| Formula | Space group | Case | experimental value | Theory | Result |
|---|---|---|---|---|---|
| Fe7Mn2Sr4O17 | P1 | - | - | PBE+U | computed gap between filled and empty bands at the mesh's k-points, which can be wider than the band gap (0 if under 0.1 eV) 0.43 eV |
| Ti2N2O | Cc | - | - | MACE-MPA-0 (machine-learned potential) | energy of formation -1.92 eV per atom |
| ordered Cd0.5Zn0.5Se | R3m | +2% (0001) biaxial strain, out-of-plane dimension fixed | - | PET-OMAD-S+D3(BJ) (machine-learned potential) | energy relative to the unstrained cell 7.878 meV/atom; mean in-plane stress, positive in tension 2.473 GPa |
| metacinnabar (HgS) | - | - | HgS (F-43m): optical gap 0.54 eV (film, absorption edge from transmission and reflection) | hybrid DFT (HSE06) | computed band gap 0.42 eV |